First-principles data

TaSnS2Se2 in P-6m2 by DFT (LDA) => calculated band gap 0.0 eV
Al2PAs in P-4m2, +3% shear strain between [001] and [110] by DFT (PBE) => calculated band gap 1.4 eV
CoAl₅ in P2/m, no. 10, (001)-plane biaxial strain: -1% by DFT (PBE) => calculated band gap 0.0 eV
VTe₂ (vanadium ditelluride), nanosheet by RPBE => calculated band gap 0.4 eV
Li2GeMoO6 in R-3 by HSE06@PBE => calculated band gap 4.0 eV
Sn₃SSe₅ in P3m1, no. 156 by rev-vdW-DF2 => calculated band gap 0.4 eV; vs experiment: Sn3SSe5 (alloy, P-3m1): optical gap 1.41 eV (300 K, piezoreflectance)
In₄GaP₃Sb₂ in R3m, no. 160, (0001)-plane biaxial strain: +1.5% by DFT (PBE) => calculated band gap 0.0 eV
WMoSe4, sheet, +2.25% uniaxial strain along a shortest lattice vector by hybrid DFT (HSE06) => calculated band gap 2.0 eV
ZrTi₃Si₃Ge in Pm, no. 6, (001)-plane biaxial strain: -1.6% by DFT (PBEsol) => calculated band gap 0.0 eV
Bi2Te2Se, sheet, -0.8% biaxial strain in its plane by SCAN (remark: doubtful: the k-points may have missed a band edge, or a crossing of bands) => calculated band gap 1.0 eV
GeZr₂O₆ in C2, no. 5, +0.5% [001] uniaxial strain by DFT (PBE) => calculated band gap 4.5 eV
WMoSe2Te2 in P3m1, -2% biaxial strain in the (0001) plane by PW91 => calculated band gap 0.6 eV
wurtzite zinc sulfide by DFT (PBEsol) => calculated band gap 2.2 eV; vs experiment: band gap 3.91 eV (2H, 2 K, gap at Gamma)
CaF₂ (calcium fluoride) in Pnma, no. 62 by DFT (r2SCAN) => calculated band gap 8.2 eV; vs experiment: CaF2 (Fm-3m): band gap 12.0 eV
Pb₃ZrTi₂O₉ in Pm, no. 6, +1.6% equibiaxial strain in (010), other strain components zero by DFT (r2SCAN) => calculated band gap 2.6 eV
MnBiGaTe₄, nanosheet, lattice parameters set to MnBiInTe₄ values by DFT (PBE) => calculated band gap 0.0 eV
beta-MoB in Cmcm, at 2.5 GPa by rSCAN => calculated band gap 0.0 eV; vs experiment: MoB (β, Cmcm) at ambient pressure: band gap 0 eV (metallic, no gap)
rutile tin dioxide in P4₂/mnm, no. 136 by hybrid DFT (HSE06) => calculated band gap 2.7 eV; vs experiment: band gap 3.6 eV (bulk)
TaVCN in Pmm2, no. 25, -1.5% [100] uniaxial strain by rSCAN => calculated band gap 0.0 eV
bulk Janus 3R-MoSSe by r²SCAN+rVV10 => calculated band gap 0.9 eV; vs experiment: MoSSe (Janus 1H monolayer, P3m1): optical gap 1.75 eV (monolayer, 77 K, photoluminescence)
CdZn₂In₂O₆ in R3m, no. 160, (112̄0)-plane biaxial strain: -0.8% by DFT (PBE) => calculated band gap 0.4 eV
SbAs in R3m, +4.5% shear strain between [11-20] and [0001] by DFT (r2SCAN) => calculated band gap 0.0 eV; vs experiment: unstrained SbAs (R3m): band gap 0 eV (metallic, no gap)
InGaZnO₄ (IGZO) in R3m, no. 160 by HSEsol => calculated band gap 2.9 eV; vs experiment: InGaZnO4 (R-3m): band gap 3.5 eV (single crystal)
Ba2CaWO6 in I4/m by vdW-DF => calculated band gap 2.8 eV; vs experiment: optical gap 3.6 eV (at room temperature, from the onset of optical absorption)